Calculated properties

DFT-r2SCAN gives hexagonal silica in No. 192 a magnetic moment of 0.00 μB/atom.
QSGW with the vertex predicts that (HXe)(CN) in R3m has a band gap by QSGW with the vertex of 6.78 eV and a least direct gap by QSGW with the vertex of 6.85 eV.
Measurements on Y2Si2O7 (C2/m) find a thermal conductivity of 6.3 W/(m K) (polycrystal, 295 K, steady-state thermoreflectance). Boltzmann equation in r²SCAN gives beta-yttrium disilicate (temperature: 300) a mean lattice thermal conductivity at 300 K by the Boltzmann equation in r2SCAN of 8.27 W/(m K), a lattice thermal conductivity in its worst direction at 300 K by the Boltzmann equation in r2SCAN of 6.15 W/(m K), a ratio of the best direction's lattice thermal conductivity to the worst's at 300 K by the Boltzmann equation in r2SCAN of 1.73, a mean width of the phonons, as a share of their frequency, at 300 K by the Boltzmann equation in r2SCAN of 1.70 % and a share of the lattice thermal conductivity that is tunnelling between modes at 300 K by the Boltzmann equation in r2SCAN of 4.00 %.
DFT-r2SCAN gives inverse perovskite Ba3GeO in No. 62 a density of 5.35 g/cm³, an energy above competing phases of -29 meV/atom and a cohesive energy of 4.08 eV/atom.